compound & space group & theory & remark & result & lab value \\
\hline
B2 TiRh & Pm-3m & PBEsol & - & DOS near E$_F$ (about ±0.2 eV) 1.401 states/eV per atom; average v$_F$ 3.509 10⁵ m/s & - \\
BiFeO$_3$ (bismuth ferrite) & R3c, no. 161 & r2SCAN & not the ground state & DOS near E$_F$ (about ±0.2 eV) 0.297 states/eV per atom; spin polarization near the Fermi level -27.20 %; maximum atom-resolved spin moment 4.012 Bohr magnetons & ordered moment = 4.11 μB (rhombohedrally distorted perovskite, single crystal, for Fe) \\